| Formula | Symmetry | System | Method | Remark | Result | experiment |
|---|---|---|---|---|---|---|
| rhombohedral ScTlSe2 (scandium thallium selenide) | R-3m | - | GGA-PBEsol | - | mean atomic volume 25 Å3/atom | - |
| orthorhombic SnPbZrRuO6 | Imm2 | - | GGA-PBEsol | - | total magnetic moment per atom 0.2 μB/atom | - |
| cubic Th-Bi compound ThBi | Pm-3m | on the lattice of ThSb | PBEsol+SOC | - | density of electronic states g(E) within roughly 0.2 eV on either side of the Fermi level 1.051 states/eV per atom; average band velocity magnitude at E_F 3.565 10⁵ m/s | - |
| cubic ordered Al0.75Ga0.25P | P-43m | - | PET-OMAD-S (machine-learned potential) | - | bulk elastic modulus 82 GPa | - |
| trigonal Pb3Hg2ZnTe6 (lead mercury zinc telluride) | P3m1 | - | PET-MAD-S 1.6 (machine-learned potential) | - | mean atomic volume 40 Å3/atom | - |
| monoclinic ordered Hf0.5Ti0.5Si | P21/m | +2.4% biaxial strain in the (001) plane, other dimensions held | r²SCAN | - | density of electronic states g(E) within roughly 0.2 eV on either side of the Fermi level 0.267 states/eV per atom; average in-plane stress (tensile positive) 8.177 GPa | - |
| hexagonal CdSe (cadmium(II) selenide) | P63/mmc | - | GGA-PBE | without LO-TO splitting | highest Γ-point phonon frequency 149 cm^-1 | - |
| monoclinic ordered Sn0.25Ge0.75Se | Pm | +1% uniaxial strain along [100] | rev-vdW-DF2 | - | maximum first-shell bond length around tin 2.809 angstrom; ⟨ε_⊥⟩ -0.305 % | - |
| Mg3CdF8 | Cmmm | +1.5% uniaxial strain along [100] | GGA-PBEsol | - | maximum first-shell bond length around magnesium 2.051 angstrom; ⟨ε_⊥⟩ -0.293 % | - |
| CdTa2O6 | P42/mnm | - | SevenNet-l3i5 (machine-learned potential) | - | VRH shear modulus G 69.78 GPa; VRH Young's modulus 185.9 GPa; stiffness matrix element C11 234.7 GPa; stiffness matrix element C12 155.1 GPa; stiffness matrix element C13 140.6 GPa; stiffness matrix element C33 331.4 GPa | - |
| Hf2Zr2TiN5 | Immm | -1% biaxial strain in the (010) plane | GGA-PBEsol | - | maximum first-shell bond length around titanium 2.247 angstrom; (010) out-of-plane strain 0.427 % | - |
| trigonal ordered PtS0.25SeTe0.75 | P3m1 | +1.5% biaxial strain in the (0001) plane | PBE+D3(BJ) | - | mean atomic volume 21 Å3/atom | - |
| trigonal In4GaAlN6 (indium gallium aluminum nitride) | P3m1 | - | GGA-PBEsol | without LO-TO splitting | highest Γ-point phonon frequency 745 cm^-1 | - |
| hexagonal Nb3VSe6 (niobium vanadium selenide) | P6322 | - | GGA-PBEsol | - | density of electronic states g(E) within roughly 0.4 eV on either side of the Fermi level 0.212 states/eV per atom; spin polarisation of the electronic states near the Fermi level 61.94 %; maximum site-projected spin moment 1.745 Bohr magnetons | - |
| SrHF | F-43m | -0.75% biaxial strain in the (001) plane | LAK | - | mean atomic volume 16 Å3/atom | - |
| cubic strontium titanium trioxide | Pm-3m | -1.2% biaxial strain in the (110) plane | GGA-PBE | without LO-TO splitting | highest Γ-point phonon frequency 534 cm^-1 | unstrained SrTiO3 (cubic perovskite, Pm-3m): highest zone-centre phonon 546 cm⁻¹ (earlier experimental reports) |
| NiAs-type titanium monosulphide | - | - | GGA-PBEsol | - | density of electronic states g(E) within roughly 0.2 eV on either side of the Fermi level 0.568 states/eV per atom | - |
| trigonal ScAlSb2 (scandium aluminum antimonide) | P3m1 | at 4 GPa | PET-OMAD-S (machine-learned potential) | - | mean atomic volume 29 Å3/atom | - |
| tetragonal BaNi2As2 | - | - | SevenNet-0 (machine-learned potential) | - | E_form -0.7 eV/atom | - |
| hexagonal SnO2 (tin(IV) oxide) | P6222 | on the lattice of TiO2 | GGA-PBE | - | lowest optical-branch frequency at the BZ center (negative for an imaginary mode) -155.0 cm^-1; average high-frequency dielectric constant 3.136; static refractive index n(0) averaged over directions 1.771; extraordinary minus ordinary refractive index 0.025 | unstrained SnO2 (cassiterite (tetragonal), P42/mnm): size of the birefringence 0.096; unstrained SnO2 (cassiterite, P42/mnm): refractive index 1.9968 (at 589 nm, anisotropic crystal); unstrained SnO2 (rutile, P42/mnm): electronic permittivity 4 (directional average) |
| cubic MnCrGe2 (manganese chromium germanide) | Fm-3m | - | LDA | - | total magnetic moment per atom 0.6 μB/atom | - |
| Co3Pt | Pm-3m | at 10 GPa | EAM (force field) | without LO-TO splitting | highest Γ-point phonon frequency 304 cm^-1 | - |
| monoclinic ordered WGe0.5Si1.5 | Pm | +3% uniaxial strain along [001] | r²SCAN | - | lattice parameter a 4.541 angstrom; b-axis lattice constant 4.569 angstrom; lattice parameter c 8.172 angstrom; crystal density 10.28 g/cm³; avg. NN distance r_NN 2.603 angstrom; smallest first-neighbour distance of silicon 2.565 angstrom | - |
| monoclinic ordered Hf0.25Ti0.75O2 | P2/m | -1.5% biaxial strain in the (100) plane, other dimensions held | LDA | - | reciprocal of the direction-averaged inverse hole effective mass 2.288 m₀; E(ε) − E(0) 9.199 meV per atom; average in-plane stress (tensile positive) -8.977 GPa | - |
| cubic InCo7O12 (indium cobalt oxide) | Im-3 | - | r²SCAN | - | total magnetic moment per atom 0.1 μB/atom | - |
| trigonal Y2Ge2O5 | P-3m1 | - | rVV10 | - | mean atomic volume 15 Å3/atom | - |
| tetragonal lead(II) titanate | - | -0.8% uniaxial strain along [001] | GGA-PBE | - | static dielectric constant κ 34 | unstrained PbTiO3 (tetragonal perovskite, P4mm): static permittivity 200 (298 K) |
| Co2Ni2Cu4Al7 | P3m1 | - | EAM (force field) | without LO-TO splitting | highest Γ-point phonon frequency 323 cm^-1 | - |
| MnP-type chromium monoarsenide | - | -2.4% biaxial strain in the (100) plane | GGA-PBE | - | lattice parameter a 5.757 angstrom; b-axis lattice constant 3.491 angstrom; lattice parameter c 6.123 angstrom; crystal density 6.851 g/cm³; avg. NN distance r_NN 2.451 angstrom; smallest first-neighbour distance of arsenic 2.451 angstrom | CrAs (oP8, Pnma): a = 3.49 Å (on the paper's own axes); unstrained CrAs (B31 (MnP type), Pnma): density 6.81 g/cm³ |
| trigonal ReSSe | P-3m1 | +1% biaxial strain in the (0001) plane | r²SCAN+D3(BJ) | - | mean atomic volume 19 Å3/atom | - |
| tetragonal Ta-Pt-Al compound Ta6PtAl | P-4m2 | - | GGA-PBEsol | - | density of electronic states g(E) within roughly 0.4 eV on either side of the Fermi level 0.881 states/eV per atom | - |
| orthorhombic FeCoB2 (iron cobalt boride) | Pmc21 | - | GGA-PBE | - | crystal density 7.217 g/cm³; avg. NN distance r_NN 1.960 angstrom | - |